First-principles data

## MgB2C2 [P-3m1], Be at the B position (BeB)
the study of a defect (r²SCAN, against HSE06's band edges) results
defect formation energy at mid-gap under the most favorable growth conditions: -0.42 eV

## NbTi3C4 [Cmmm]
r²SCAN results
formation energy from the elements: -0.9 eV per atom

## Sb2Se2S [R-3m]
HSE06+D3 results
theoretical E_gap: 0.0 eV
measured: Sb2Se2S (alloy, Pnma): band gap = 1.25 eV (nanostructure, optical absorption)

## OsGe2 (osmium digermanide) [C2/m]
LDA results
formation energy from the elements: -0.1 eV per atom

## CdPt2HfAs2 [I-42d], neutral Cd vacancy (VCd), Cd-rich
r²SCAN results
defect formation enthalpy ΔHf: 0.9 eV

## V3Al3O8 [R-3m], neutral O vacancy (Vac_O), O-rich
r²SCAN results
defect formation enthalpy ΔHf: 6.1 eV

## Ir2MgBa2 [Immm]
r²SCAN+rVV10 results
crystal density: 8.84 g/cm^3
E_coh: 4.47 eV per atom
electronic density of states at the Fermi level N(EF): 0.421 per eV per atom

## IrNb3Mo2Te8 [P1]
r²SCAN+rVV10 results
formation energy from the elements: -0.4 eV per atom

## Ba2Si3O8 (dibarium trisilicate) [P21/c]
r²SCAN results
shear modulus μ: 34 GPa
E-modulus: 87 GPa

## K3Sr5Ge4Ta4O24 [P4/mmm]
r²SCAN results
shear modulus μ: 127 GPa
E-modulus: 310 GPa

## TiVMoN3 [P21/m], (20-1) surface
r²SCAN results
WF: 3.6 eV

## Cs2MgCl4 [I4/mmm]
r²SCAN results
theoretical E_gap: 5.6 eV

## Sc2TeS2 [Immm]
r²SCAN+rVV10 results
crystal density: 3.77 g/cm^3
E_hull (compound itself excluded from the hull): 25 meV/atom
E_coh: 5.35 eV per atom

## ordered PbSnSe1.8S0.2 [Pmc21]
vdW-DF3-opt2 results
mean atomic volume: 28 Å^3/atom

## Sn3Ni [Cmce]
r²SCAN results
formation energy from the elements: 0.0 eV per atom

## RbCu2PaS4 [C2/m]
an optimally tuned hybrid (PBE-based, with a spin-orbit correction) results
min. direct gap minus Eg (optimally tuned hybrid DFT): 0.24 eV

## calcite-type iron borate, element: Li
r²SCAN+U results
theoretical Eg after Li filling: 3.06 eV

## K3PO4 (tripotassium phosphate) [Pnma]
r²SCAN results
mean atomic volume: 16 Å^3/atom

## SnGa3MgP5 [P1]
r²SCAN results
formation energy from the elements: -0.5 eV per atom

## InAgGeS4 [Pnma]
r²SCAN results
shear modulus μ: 21 GPa
E-modulus: 56 GPa

## SbAs7O20 [P1]
r²SCAN+rVV10 results
theoretical E_gap: 2.7 eV

## Al5Co4Si [C2/m]
r²SCAN results
mean E_vac for a set of vacancies: 1.42 eV

## V4O9 [C2/c], (100) face, on: cation
r²SCAN+U results
Ead of NH3 on a metal(loid) cation: -1.65 eV

## Li2B3C2N [Cmcm], neutral N vacancy (VN)
r²SCAN results
total magnetic moment difference (cell with one vacancy minus perfect cell): 1 Bohr magnetons